DFT results

K2MnV2O7 in P-421m by DFT-PBEsol → max. atomic spin moment m_s 4.167 Bohr magnetons
Sn4S7Se in No. 6, As-on-S substitution (As_S) (site 7 of 7), 1 in 14 by PBE+D3(BJ) → max. atomic spin moment m_s 0.220 Bohr magnetons
orthorhombic PVO4 in No. 63 by revTPSS (remark: not the ground state) → max. atomic spin moment m_s 1.841 Bohr magnetons [experiment: ordered moment 0.8 μB (for V, at 2 K, by neutron diffraction, on a powder)]
BiSbSeTe2, As-on-Te substitution (As_Te) (site 2 of 4) in a sheet, 1 in 8 by PBE+D3(BJ) → max. atomic spin moment m_s 0.212 Bohr magnetons
MnCdV2O7 in C2 by DFT (LDA) → max. atomic spin moment m_s 4.175 Bohr magnetons
K2ReI4Cl2 in No. 139 by AM05 → max. atomic spin moment m_s 2.315 Bohr magnetons
Sn3PtSe8 in No. 164, neutral Pt-on-Sn antisite defect (Pt_Sn) (site 2 of 2), 36-atom cell by B3LYP → max. atomic spin moment m_s 0.000 Bohr magnetons
Ba3CaRu2O9 in No. 194, neutral vacancy on the Ru sublattice (V_Ru), 30-atom cell by DFT-r2SCAN → max. atomic spin moment m_s 1.665 Bohr magnetons
MnGeCl6 in No. 146, two-dimensional (2D) nanosheet, 2 layers by rev-vdW-DF2 → max. atomic spin moment m_s 4.372 Bohr magnetons
MoCoSi in No. 216 by DFT-r2SCAN → max. atomic spin moment m_s 0.515 Bohr magnetons
TiNbO4 in No. 119 by HSEsol → max. atomic spin moment m_s 0.427 Bohr magnetons
AlBN2 in No. 160, neutral vacancy on the Al sublattice (V_Al), 28-atom cell by DFT-r2SCAN (remark: doubtful) → max. atomic spin moment m_s 0.621 Bohr magnetons